Mo1 S2 Se2 W1 in Cm, +3.6% shear strain between [010] and [001] | r2SCAN+D3(BJ) | static dielectric constant κ: 12.3
Ge1 O4 Sn2 Zn1 in Cm, +2.4% biaxial strain in the (100) plane | MACE-MPA-0 (machine-learned potential) | mean atomic volume: 17.7 A^3/atom
Ga1 Ir4 Li1 O8 in F4̄3m | DFT (PBE) | mean atomic volume: 11.7 A^3/atom
C1 Si1 Sn1 Zr1 in P3m1, on the lattice of GeSiCSn | LAK | electronic density of states near the Fermi level (within about 0.2 eV): 0.140 states/eV per atom
Ag2 Cu1 Sn1 in Pmm2, +3% biaxial strain in the (010) plane | PBE+D3 | theoretical band gap Eg: 0.00 eV
Hf2 La1 Na1 Te6 in Amm2 | RPBE (remark: doubtful: it includes the strain energy of another functional's geometry) | formation energy: -0.80 eV atom⁻¹
Al1 Ba1 H1 Si1 in P3m1, -0.5% biaxial strain in the (0001) plane | DFT (PBE) (remark: doubtful) | average electronic part of the relative permittivity: 14.05 | n_avg (long-wavelength limit, mean over directions): 3.748
B1 In2 Sb3 in Imm2, +1.2% uniaxial strain along [001] | r2SCAN meta-GGA | mean atomic volume: 28.8 A^3/atom
Pt2Mo2Se5Te3 in P3m1 | optB88-vdW (remark: doubtful: it includes the strain energy of another functional's geometry) | formation energy: -0.13 eV atom⁻¹
Cd7 Pb1 in P4/mmm | DFT (PBEsol) | lowest ω_opt(Γ) (< 0 if imaginary): 30.19 cm⁻¹
Al3 Ga2 In2 P7 in I4̄m2 | SevenNet-l3i5 (machine-learned potential) | mean atomic volume: 22.4 A^3/atom
Mo1 N4 Nb2 Ti1 in P3̄m1, -1% biaxial strain in the (0001) plane | AM05 | theoretical band gap Eg: 0.00 eV
Al2 N5 Sc1 Y2 in R3m, on the lattice of ScIn2Al2N5 | DFT (PBEsol) (remark: doubtful) | mh* (harmonic average over directions): 2.612 m_e
SiGe in Cm, +0.8% biaxial strain in the (010) plane | DFT (PBE) (remark: without LO-TO splitting) | ω_max(Γ): 459 cm⁻¹; vs expt.: Si0.5Ge0.5 (diamond-type random alloy, Fd-3m): highest zone-centre phonon = 490 cm⁻¹ (film, 300 K, Raman scattering)
ZrCr4N5 in I4/mmm | DFT-LDA | mean atomic volume: 9.0 A^3/atom
ScInO3 in C2/m | vdW-DF-cx | mean atomic volume: 12.8 A^3/atom